First-principles data

formula, symmetry, system, method, remark, result, expt.
Pb2Ni3O8, C2/m, -, r²SCAN+U, -, largest atomic moment 1.69 μB; magnetisation 0.00 T; lead of parallel spins over the best other order -26 meV per magnetic atom, -
BaRh6Sb4, I4mm, -, r2SCAN, -, net magnetic moment 0.00 μB per atom, -
IrTe6Cl3, "R-3c, #167", -, r²SCAN+D4, -, density 6.00 g/cm³; energy above competing phases -19 meV/atom, -
BeSbF5, "Pnma, #62", -, r²SCAN+rVV10, -, formation energy -2.89 eV per atom, -
NH4HCO2, "Pc, #7", -, r²SCAN+rVV10, -, formation energy -0.75 eV per atom, formation enthalpy = -567.5 kJ/mol (quoted from a thermochemical compilation)
Na3Co2S4, "Cm, #8", -, r2SCAN, -, formation energy -0.84 eV per atom, -
Ba2PbWO6, "R-3, #148", -, HSE06, -, computed least direct gap 3.09 eV; density 7.85 g/cm³; energy above competing phases 68 meV/atom, -
CoSnF4, C2/c, -, r²SCAN+U, -, largest atomic moment 2.63 μB; magnetisation 0.00 T; lead of parallel spins over the best other order -14.5 meV per magnetic atom, -
antiperovskite Lu3InN, Pm-3m, -, r²SCAN+rVV10, -, density 10.88 g/cm³; energy above competing phases -70 meV/atom; cohesive energy 5.43 eV/atom; states at Fermi level 0.37 per eV per atom, -
LiMn2AsS, "P4/nmm, #129", -, r2SCAN, -, density 3.90 g/cm³; cohesive energy 3.61 eV/atom, -
Ba2Sr2Ta2O9, "P321, #150", -, HSE06, -, computed band gap 5.15 eV, -
SrPdPb, Pnma, -, PBE, -, volume 26.8 Å³ per atom, -
MgIn2Se4, P21/m, -, HSE06, -, computed least direct gap 1.84 eV, -
NiFe2F8, C2/m, -, r²SCAN+U, -, density 3.92 g/cm³; energy above competing phases 81 meV/atom, -
Bi2Sn3I6, "P-3m1, #164", -, HSE06, -, computed band gap 0.61 eV, -
cuprite-type Ag2O, -, -, PBE, -, density 6.91 g/cm³; energy above competing phases -24 meV/atom; cohesive energy 2.82 eV/atom; states at Fermi level 0.04 per eV per atom, "density = 7.143 g/cm³, cohesive energy = 2.92 eV per atom (heats of formation)"
IBrCl2, "C2/m, #12", -, r²SCAN+D4, -, computed band gap 1.70 eV, -
ZnBe3Se4, "P-43m, #215", -, DD-r²SCANH with spin-orbit coupling, -, computed band gap 3.93 eV, -
Hg2IBr, "I4mm, #107", -, r²SCAN+D4, -, lattice energy 133.9 kJ/mol, -
CsNbI3, "P63/mmc, #194", "u: 3.6, double counting: following, kelvin: 600", "PBEsol+DMFT at 600 K with U = 3.6 eV, paramagnetic", -, paramagnet's gap by DMFT 0.0 eV; paramagnet's largest lasting local moment along one axis by DMFT 2.3 μB; largest instantaneous local moment along one axis by DMFT 2.58 μB, -
NbW3O8, "P1, #1", -, r2SCAN, the magnetic order is undecided, net magnetic moment 0.00 μB per atom, -
NaFePd2O6, "C2/m, #12", compare: mixture, PBEsol against the same mixture, -, energy in PBEsol above the mixture of its competing phases 13 meV per atom, -
Cs2ZnRu(CN)6, "Fm-3m, #225", -, r²SCAN+rVV10, -, net magnetic moment 0.00 μB per atom, -
KCu2F6, "I41/amd, #141", -, r2SCAN, -, largest atomic moment 0.98 μB; magnetisation 0.00 T; size of the spin polarisation at Fermi level 0.0 %; lead of parallel spins over the best other order -41.8 meV per magnetic atom, -